DFT results

compound; symmetry; measured; method; result
cesium lithium cerium iodide (Cs2LiCeI6); Fm-3m; -; HSE06; calculated minimum vertical gap between the valence and conduction bands 4.04 eV
LaAgGe2S6; C2/c; -; HSE06; "calculated minimum vertical gap between the valence and conduction bands 2.66 eV; calculated SOC-corrected band gap 2.51 eV"
Sr3OsN3; Cmcm; -; HSE06; calculated minimum vertical gap between the valence and conduction bands 0.55 eV
orthorhombic silicon diarsenide; Pbam; -; GW (G₀W₀@r2SCAN); "calculated minimum vertical gap between the valence and conduction bands 1.82 eV; quasi-particle pole strength at the valence band top 0.77; quasiparticle renormalization factor Z at the CBM 0.78; calculated SOC-corrected band gap 1.70 eV; calculated direct gap E_g,dir with spin-orbit coupling included 1.82 eV"
CdGaPS; R3m; -; HSE06; "calculated minimum vertical gap between the valence and conduction bands 2.13 eV; calculated SOC-corrected band gap 2.11 eV"
thallium manganese neptunium selenide (TlMnNpSe3); P21/m; -; HSE06; calculated minimum vertical gap between the valence and conduction bands 1.77 eV
cesium thallium copper chloride (Cs2TlCu2Cl7); I4/mmm; -; HSE06; calculated minimum vertical gap between the valence and conduction bands 1.52 eV
RbLiZrTe3; P21/m; -; HSE06; "calculated minimum vertical gap between the valence and conduction bands 0.95 eV; calculated SOC-corrected band gap 0.68 eV; calculated direct gap E_g,dir with spin-orbit coupling included 0.68 eV"
Ag4IBr3; I-42m; AgBr0.75I0.25 (alloy, Fm-3m): band gap 2.45 eV (4.2 K, analysis of the indirect optical absorption edge); HSE06; "calculated minimum vertical gap between the valence and conduction bands 2.39 eV; calculated SOC-corrected band gap 2.24 eV; calculated direct gap E_g,dir with spin-orbit coupling included 2.24 eV"
lead nickel uranium oxide (PbNiUO6); P312; -; HSE06; "calculated minimum vertical gap between the valence and conduction bands 2.47 eV; calculated SOC-corrected band gap 2.26 eV"
potassium thallium zinc fluoride (K3Tl3ZnF8); R-3m; -; HSE06; "calculated minimum vertical gap between the valence and conduction bands 4.73 eV; calculated SOC-corrected band gap 4.52 eV; calculated direct gap E_g,dir with spin-orbit coupling included 4.52 eV"
Cs2NaAu3(CN)6; P63/mmc; -; r²SCAN; "calculated minimum vertical gap between the valence and conduction bands 2.48 eV; calculated SOC-corrected band gap 2.23 eV"